Computed values

r²SCAN predicts that trigonal HfNb2Si2C5 (P3m1, no. 156) (remark: without LO-TO splitting) has a highest zone-center phonon of 786 cm⁻¹. PBEsol predicts that tetragonal TiRh2Al3 (P4/mmm, no. 123) ((001) plane strained biaxially by +1.5%) (remark: without LO-TO splitting) has a highest zone-center phonon of 398 cm⁻¹. AM05 predicts that CdPd2Cu (Fm-3m) (remark: without LO-TO splitting) has a highest zone-center phonon of 203 cm⁻¹. HSE03 predicts that tetragonal CaNiPN (P4/nmm, no. 129) (remark: without LO-TO splitting) has a highest zone-center phonon of 1011 cm⁻¹. Experiment gives SrO (Fm-3m) a highest zone-centre phonon of 224 cm⁻¹. r²SCAN gives hexagonal SrO (strontium oxide) (P63/mmc, no. 194) (remark: without LO-TO splitting) a highest zone-center phonon of 480 cm⁻¹. PET-MAD-S 1.6 (machine-learned potential) predicts that BaZnGeSi2 (I-4m2) (remark: without LO-TO splitting) has a highest zone-center phonon of 324 cm⁻¹. PBEsol gives orthorhombic V2CuRuNi2Ga2 (C222, no. 21) (remark: without LO-TO splitting) a highest zone-center phonon of 295 cm⁻¹. r²SCAN gives Ti2IrAg (P4/mmm) (remark: without LO-TO splitting) a highest zone-center phonon of 287 cm⁻¹.